First-principles data

We ran GGA-PBEsol on TaSbO$_5$ [Pm] and found that its mean distance from the Sb site to its 6 nearest neighbours is 1.984 Å.
When ferroelectric LiTaO$_3$ is calculated with HSE06@PBE, the calculated band gap is 5.66 eV. When it is measured, the band gap is 4.5 eV (UV absorption edge).